Simulation summary

PET-OMAD-S (machine-learned potential) run on rhombohedral AsCaSY (R3m) finished: mean atomic volume = 23 Å3/atom
optPBE-vdW run on triclinic ordered SiSbTe1.5Se1.5 (P1) finished: mean atomic volume = 31 Å3/atom
MACE-MPA-0 (machine-learned potential) run on orthorhombic O3TiZn (Pnma) finished: mean atomic volume = 10 Å3/atom
DFT-r2SCAN run on In2AlP3 (P-3m1), -1% biaxial strain in the (0001) plane finished: mean atomic volume = 19 Å3/atom
CHGNet 0.3.0 (machine-learned potential) run on rhombohedral MgPb2SnTe4 (R3m), -2% biaxial strain in the (11-20) plane finished: mean atomic volume = 32 Å3/atom
DFT-PBEsol run on Pb2Zn2Se3Te (Pm) finished: mean atomic volume = 28 Å3/atom
DFT-r2SCAN run on Pd2AgAs (Fm-3m) finished: mean atomic volume = 16 Å3/atom
DFT-HSE06 run on In3AlBi4 (Pm) finished: mean atomic volume = 37 Å3/atom
DFT-HSE06 run on tetragonal Al2CaS4 (P-42m) finished: mean atomic volume = 25 Å3/atom
MACE-MPA-0 (machine-learned potential) run on tetragonal CaNNbO2 (P4mm) finished: mean atomic volume = 14 Å3/atom
DFT-HSE06 run on rhombohedral Cr3FeMo2 (R-3m), +3% uniaxial strain along [11-20] finished: mean atomic volume = 12 Å3/atom
r2SCAN+rVV10 run on KSnBrI2 (P21/m) finished: mean atomic volume = 36 Å3/atom
r2SCAN+rVV10 run on hexagonal GeNi3 (P63/mmc), +2.4% uniaxial strain along [1-100] finished: mean atomic volume = 11 Å3/atom
DFT-PBEsol run on C15 LaMg2 (Fd-3m) finished: mean atomic volume = 27 Å3/atom [measured: volume = 28.14 Å³/atom (diffraction)]
DFT-r2SCAN run on orthorhombic B2LaOs2 (Fddd) finished: mean atomic volume = 15 Å3/atom
DFT (LDA) run on hexagonal BeNNa (P63/mmc) finished: mean atomic volume = 10 Å3/atom
TPSS run on rhombohedral CaHNSr (R3m) finished: mean atomic volume = 18 Å3/atom
DFT-r2SCAN run on NiAs-type MgTe (P63/mmc) finished: mean atomic volume = 26 Å3/atom [measured: MgTe (P63mc): volume = 32.42 Å³/atom (diffraction)]
HSE06+D3(BJ) run on trigonal ClI5Ir3P3 (P31m) finished: mean atomic volume = 24 Å3/atom
DFT-PBEsol run on T′-La4Ni3O8 (remark: doubtful) finished: mean atomic volume = 13 Å3/atom [measured: volume = 13.72 Å³/atom (diffraction)]
DFT-PBEsol run on inverse perovskite InNTi3 finished: mean atomic volume = 14 Å3/atom
DFT-PBEsol run on C54 Si2Ti (Fddd), -1.2% uniaxial strain along [100] finished: mean atomic volume = 14 Å3/atom [measured: unstrained Si2Ti (Fddd): volume = 14.14 Å³/atom (diffraction)]
DFT-PBEsol run on Zr2AuAs4 (P-4m2) finished: mean atomic volume = 19 Å3/atom
r2SCAN+D3(BJ) run on monoclinic NbP2 (C2/m) finished: mean atomic volume = 16 Å3/atom